[r²SCAN+rVV10] UB2O6 [C2/c]: V/N = 12.4 Å3/atom [expt.: volume = 12.85 Å³/atom (diffraction)]
[HSE06 hybrid DFT] Ca3SbN [P6_3/mmc, No. 194]: V/N = 23.4 Å3/atom [expt.: Ca3SbN (Pm-3m): volume = 22.87 Å³/atom (diffraction)]
[r²SCAN+rVV10] SbAsI4Br2 [P1, No. 1]: V/N = 38.0 Å3/atom
[r2SCAN meta-GGA] intermetallic Ba2Y5Mg6 [I4/mmm, No. 139]: V/N = 31.8 Å3/atom
[r2SCAN meta-GGA] ordered Cs0.5Li0.5F [C2/c, No. 15]: V/N = 17.7 Å3/atom [expt.: volume = 17.88 Å³/atom (diffraction)]
[HSE06 hybrid DFT] Zn3O2S [Cmc2_1, No. 36]: V/N = 14.2 Å3/atom
[DFT (PBEsol)] potassium bismuth oxide (KBiO2) [C2/c, No. 15]: V/N = 18.8 Å3/atom [expt.: volume = 18.92 Å³/atom (diffraction)]
[DFT (PBEsol)] intermetallic CaMgCd [P4/nmm, No. 129]: V/N = 26.7 Å3/atom